First-principles data

According to HSE06, Cu1 La2 Pt1 in Amm2 (-2.4% biaxial strain in the (100) plane) has a computed band gap of 0.0 eV.
At the HSE06 level, Ga1 Ir1 O4 in I4_1md shows a bulk modulus of 256 GPa.
According to PBEsol, Hf1 N1 W2 in P4/nmm has a volume of 14 Å³ per atom.
According to r²SCAN, La1 Lu1 Nb2 O8 in Cm (+1% biaxial strain in the (001) plane) has a longest distance from O to its first shell of neighbours of 2.395 Å and a strain normal to the (001) plane of -0.756 %.
At the r²SCAN level, TlInS in Cmcm (-1.6% biaxial strain in the (001) plane) shows a lowest optical phonon at the zone centre (negative if imaginary) of 30.14 cm⁻¹.
At the r²SCAN+rVV10 level, Co1 Ni3 in R-3m shows a magnetic moment of 1.0 μB per atom. When Co0.25Ni0.75 (alloy, fcc, Fm-3m) is measured, the saturation moment per atom is 0.876 μB (298 K).
At the r²SCAN+rVV10 level, At1 H2 Na3 in I4/mmm (-1% biaxial strain in the (001) plane) shows a volume of 20 Å³ per atom.
According to PET-OMAD-S (machine-learned potential), chalcopyrite AuInS2 has a formation energy of -0.3 eV per atom.
At the r²SCAN+D3(BJ) level, B4 C1 Cl6 O1 in R3m shows a lattice constant a of 10.90 Å, a lattice constant c of 7.462 Å, a density of 1.843 g/cm³ and a mean distance to the nearest neighbour of 1.615 Å. As measured, B4 C1 Cl6 O1 (R3m) has a = 11.15, c = 7.586 Å (292 K, diffraction).
According to HSE06, ordered GaSb0.75P0.25 in P-43m has a computed band gap of 0.5 eV.
According to WC, ordered Sr0.25Ba0.75S in P4/mmm has a formation energy of -2.1 eV per atom.
At the LDA level, Sc1 Sn1 Te1 in P4/nmm shows a volume of 23 Å³ per atom.
At the r²SCAN level, Al4 B2 N5 P1 in P3m1 shows a lowest optical phonon at the zone centre (negative if imaginary) of 44.56 cm⁻¹.
At the r²SCAN+rVV10 level, Ca2 O4 Pt1 in Pbam (remark: doubtful) shows a hole mass (harmonic mean over directions) of 2.073 m_e.
At the r²SCAN level, SrInAgSe3 in Cmcm shows a lowest optical phonon at the zone centre (negative if imaginary) of -30.02 cm⁻¹.
At the GFN1-xTB (tight binding) level, ordered Al0.25Ga0.75P in P3m1 (remark: without LO-TO splitting) shows a highest zone-center phonon of 383 cm⁻¹.
At the MACE-MPA-0 (machine-learned potential) level, Hf1 N1 S1 Ti1 in P-3m1 shows a lowest optical phonon at the zone centre (negative if imaginary) of 70.02 cm⁻¹.
At the evGW0@PBEsol level, K4 O6 S1 Se1 in P3m1 shows a computed band gap of 7.4 eV.
At the PBEsol level, Au1 S1 Te2 in Cm (remark: doubtful) shows an electron-phonon coupling constant λ of 0.718.
At the MACE-MPA-0 (machine-learned potential) level, Al1 Co1 Ti1 in I4mm (remark: without LO-TO splitting) shows a highest zone-center phonon of 295 cm⁻¹.
At the r²SCAN+rVV10 level, BaIr2Co in R3m shows a density of states within about 0.2 eV of the Fermi level of 0.523 states/eV per atom, a mean Fermi velocity of 3.994 10⁵ m/s, a spin polarisation near the Fermi level of -19.45 % and a largest spin moment on one atom of 1.867 μB.
According to r²SCAN, Ba1 O6 Ta2 in P-31m (+3% biaxial strain in the (11-20) plane, other dimensions held) has a computed band gap of 4.7 eV. Experimentally, unstrained Ba1 O6 Ta2 (orthorhombic) has a band gap of 4.1 eV.
According to HSE12s, B19 MoPt has a volume of 15 Å³ per atom.
At the GFN1-xTB (tight binding) level, rutile RuO2 (+0.5% uniaxial strain along [100]) shows a volume of 11 Å³ per atom. In experiments on unstrained RuO2 (P42/mnm), the volume is 10.46 Å³/atom (diffraction).